orthorhombic Ca$_2$SnO$_4$ (Pbam), at 6 gigapascals
functional: PET-OMat-S+D3(BJ) (machine-learned potential)
volume: 12.6 Å³ per atom
experiment: Ca2SnO4 (Pbam) at ambient pressure: volume = 13.02 Å³/atom (diffraction)